Computed values

* Ga4Al4AsPSb6 (Cm): MS1 density of states N(E) averaged over approximately E_F ± 0.4 eV 0.045 states/eV per atom
* Sr-Pd-Zn-Al compound Sr2Pd4Zn3Al (P-4m2, #115), neutral vacancy on the Pd sublattice (site 1 of 3), 30-atom cell: HISS density of states N(E) averaged over approximately E_F ± 0.4 eV 0.315 states/eV per atom
* Au-Sn compound Au2Sn3 (R-3c, #167): TM density of states N(E) averaged over approximately E_F ± 0.2 eV 0.437 states/eV per atom
* W5S7Se3 (Cm, #8): PET-OMat-S+D3(BJ) (machine-learned potential) (remark: without LO-TO splitting) ω_max(Γ) 418 cm⁻¹ [observed: WS1.4Se0.6 (hexagonal monolayer, P63/mmc): highest zone-centre phonon 412.1 cm⁻¹ (monolayer, 300 K, micro-Raman)]
* YHSe2, neutral Se vacancy (3-fold site) in a sheet, 32-atom cell: HSE06 calculated widest DOS gap near the Fermi level E_F 2.742 eV, calculated E_LUMO − E_HOMO 2.742 eV
* gallium aluminum nitride Ga2AlN3 (Cc, #9), C-for-N substitution (site 2 of 3), 1 in 24: PBEsol substitutional energy 4.16 eV
* La-Au-Zn-Ga compound LaAu2ZnGa (I-4m2, #119), (100) surface, 6.5 Å film: r²SCAN avg. NN distance r_NN 2.687 Å, film thickness (nucleus to nucleus) 4.780 Å, minimum atomic pair distance r_min 2.509 Å
* NaCaClBr2 (Cmcm, #63), (100) surface, 6.2 Å film: HSEsol calculated smallest direct gap 4.785 eV
* tricopper silicide (Cu3Si) (Pmmn, #59), neutral antisite Cu on the Si sublattice, 32-atom cell: r²SCAN average outward breathing displacement of the defect's nearest neighbours 0.015 Å, largest displacement of a host atom 0.048 Å
* In3Al2AsSb4 (C2), (100) surface, 5.0 Å film: HISS calculated smallest direct gap 1.535 eV
* terbium copper antimonide TbCuSb2 (P4/nmm, #129), (100) surface, 8.6 Å film: PBEsol+SOC net spin moment 1.45 Bohr magnetons per atom
* CaTlBr3 (P21/m), sheet, 1 layer: TASK ionization energy 6.87 eV
* CoCu2Al4 (C2/m), (001) surface, 8.0 Å film: LDA density of states N(E) averaged over approximately E_F ± 0.2 eV 0.520 states/eV per atom
* BaCaS2 (P63/mmc), (11-20) surface, 4.2 Å film: r2SCAN+rVV10+SOC ionization energy 4.21 eV
* zirconium(IV) telluride (ZrTe2) (R-3m, #166), isolated sheet, 1 layer: LDA (remark: doubtful) work function Φ 5.12 eV
* yttrium ruthenium cobalt silicide Y2Ru3CoSi4 (P-4m2, #115), Ir-for-Co substitution, 1 in 4: PBEsol substitutional energy -0.88 eV
* barium nickel oxide Ba2NiO4 (I4/mmm, #139), (001) surface, 6.4 Å film: PBEsol surface energy 0.31 J/m^2
* Ca2Pb2TeS3 (I4/mmm, #139): MS0 m_e* 0.18 m0
* lithium copper indium sulfide LiCuIn2S4 (I-4, #82), Ni-for-Cu substitution, 1 in 4: PBEsol calculated E_LUMO − E_HOMO 0.000 eV
* perovskite YGaO3 (Pnma, #62), Sr-for-Y substitution, 1 in 8: r2SCAN+rVV10 substitutional energy 4.70 eV
* NbSnS2Se2 (P-3m1, #164): HSE06 density of states N(E) averaged over approximately E_F ± 0.4 eV 0.253 states/eV per atom
* V-W-Cr compound V2WCr3 (Cmmm, #65), (100) surface, 6.2 Å film: PBEsol work function Φ 4.92 eV
* Zn-Sn-Bi compound ZnSnBi2 (I-42d, #122), (110) surface, 4.6 Å film: SG4 ionization energy 4.31 eV
* L12 PdCu3 (Pm-3m, #221), Ta-for-Cu substitution, 1 in 24: r2SCAN+D3(BJ)-ATM density of states N(E) averaged over approximately E_F ± 0.4 eV 0.290 states/eV per atom